Simulation summary

compound; symmetry; case; functional; remark; result; expt.
AlNi2W; P63/mmc, hexagonal; -; OFR2; -; electronic DOS in a window of about ±0.2 eV centered on the Fermi energy 0.739 states/eV per atom; -
AlTe (aluminum monotelluride); Fm-3m, cubic; -1.5% uniaxial strain along [001]; MS-PBEl; -; "electronic DOS in a window of about ±0.2 eV centered on the Fermi energy 0.427 states/eV per atom; mean carrier speed at the Fermi energy 10.14 10⁵ m/s; E_strain 1.694 meV/atom; applied uniaxial stress (σ > 0 for tension) -1.657 GPa"; -
full-Heusler GaCo2Ti; -; +4.5% biaxial strain in the (001) plane; LDA; -; "electronic DOS in a window of about ±0.2 eV centered on the Fermi energy 0.811 states/eV per atom; mean carrier speed at the Fermi energy 2.536 10⁵ m/s; spin polarization ratio near the Fermi energy -3.02 %; largest single-site spin moment (m_max) 0.112 μ_B"; -
RuPrSi; P4/nmm, tetragonal; on the lattice of PrCoSi; LDA+SOC; 4f moments left out; "electronic DOS in a window of about ±0.2 eV centered on the Fermi energy 0.756 states/eV per atom; largest single-site spin moment (m_max) 0.000 μ_B"; unstrained RuPrSi (P4/nmm): ordered moment 2.67 μB (for Pr, neutron diffraction)